Cu2BaSiSe4 (space group I222, no. 23) / r2SCAN+rVV10 / formation energy from the elements: -0.87 eV/atom
SrGeOTeS (space group P212121) / HSE06+D3 / net magnetic moment μ: 0.00 μB/atom
InLiK2F6 (space group P-3m1, no. 164) / PBE0 / formation energy from the elements: -2.82 eV/atom
Cr5LiSe8 (space group C2/m, no. 12) / r2SCAN / volume per atom: 20.1 Å³/atom
BaLi2P2O7 (space group Cmm2, no. 35) / r2SCAN / volume per atom: 11.9 Å³/atom [experiment: BaLi2P2O7 (C2/c): volume = 12.45 Å³/atom (diffraction)]
zinc selenite (space group Pnma, no. 62) / HSE06 / net magnetic moment μ: 0.00 μB/atom
VRbSe2 (space group Fddd, no. 70), non-spin-polarized / r2SCAN+rVV10 / shear modulus G: 10.2 GPa / Young's modulus of elasticity: 26.5 GPa
ScRb2F5 (space group P4/mmm, no. 123) / r2SCAN+rVV10 / calculated density: 3.28 g cm⁻³ / E_hull (compound itself excluded from the hull): 55 meV per atom / cohesive energy: 4.97 eV/atom
Bi2Li3O2F5 (space group Cmc21, no. 36) / r2SCAN / calculated density: 6.25 g cm⁻³ / E_hull (compound itself excluded from the hull): 29 meV per atom / cohesive energy: 4.14 eV/atom
CuRbF4 (space group I4/mcm, no. 140) / r2SCAN / largest local moment: 1.10 Bohr magnetons / magnetic polarization J: 0.00 T / energy gain of the FM state over the most stable alternative spin configuration: -219 meV per magnetic atom
Cr2BaTl2O8 (space group R-3m, no. 166) / r2SCAN+rVV10 / shear modulus G: 14 GPa / Young's modulus of elasticity: 39 GPa
Ga5P3Se3 (space group I212121, no. 24) / HSE06 / calculated VBM–CBM gap: 2.00 eV